Si4 Ti1 W1 (No. 22) | PBE | near-Fermi-level density of states (DOS, window half-width ≈ 0.2 eV): 0.324 states/eV per atom
ilmenite MgSnO₃ | PBEsol | mass density: 5.588 g/cm3 | average distance from each atom to its closest neighbor: 2.044 Å | lattice parameter a: 5.280 Å | c lattice constant: 14.11 Å | avg. NN distance at the Mg site (6 neighbors): 2.128 Å [measured: a = 5.234 Å (rhombohedral)]
Al3 Ni2 Y1 (No. 191), -3% biaxial strain in the (11-20) plane | PBEsol | lattice parameter a: 8.791 Å | c lattice constant: 3.913 Å | mass density: 5.325 g/cm3 | average distance from each atom to its closest neighbor: 2.498 Å | shortest Ni nearest-neighbour distance: 2.391 Å | longest Ni bond length in the first coordination shell: 2.497 Å [measured: unstrained Al3 Ni2 Y1 (HoNi2.6Ga2.4 type, P6/mmm): a = 9.02, c = 4.07 Å]
H2 K2 O1 S1 (No. 6) | PBE (remark: doubtful: it includes the strain energy of another functional's geometry) | ΔHf: -1.12 eV atom⁻¹
Bi2 Se3, 2D sheet | PBEsol | ΔHf: -0.36 eV atom⁻¹
ordered PdNiGe₀.₅Si₁.₅ (No. 6), +1.5% biaxial strain in the (010) plane | TPSS | near-Fermi-level density of states (DOS, window half-width ≈ 0.2 eV): 0.291 states/eV per atom
Co1 Ni2 Pd1 (No. 119) | PBEsol | calculated band gap: 0.00 eV
ordered Ga₀.₆₂₅Al₀.₃₇₅As₀.₅Sb₀.₅ (No. 8), +2% uniaxial strain along [100] | RPBE | calculated band gap: 0.00 eV
Ge2 O6 Sn1 (No. 5), +1% biaxial strain in the (010) plane | PBE | mean atomic volume: 15.8 Å³/atom
Cu (Fm-3m) | r2SCAN | B0: 161 GPa [measured: bulk modulus = 131 GPa]
Mg1 O1 (No. 136), on the lattice of ZnO | PBEsol | calculated band gap: 3.42 eV [measured: unstrained Mg1 O1 (Fm-3m): band gap = 7.7 eV (direct, optical)]
Mg1 O3 Pb1 (No. 161) | PBE (remark: without LO-TO splitting) | maximum zone-center phonon frequency (no LO-TO splitting): 537 cm-1
C1 N3 Nb3 V1 (No. 25) | PET-OMat-S (machine-learned potential) | ΔHf: -0.83 eV atom⁻¹
NiAs-type MoN (P63/mmc) | PBE | mean atomic volume: 10.1 Å³/atom [measured: MoN (P63mc): volume = 10.01 Å³/atom (diffraction)]
Hf1 O8 Si1 Zr2 (No. 121) | PBEsol | ΔHf: -3.35 eV atom⁻¹
Ag1 Co1 Pt1 Ru1 (No. 47) | r2SCAN | near-Fermi-level density of states (DOS, window half-width ≈ 0.2 eV): 0.732 states/eV per atom | mean Fermi velocity ⟨vF⟩: 3.965 10⁵ m/s | degree of spin polarisation around EF: -56.72 % | maximum spin magnetic moment on a single atom: 2.236 μB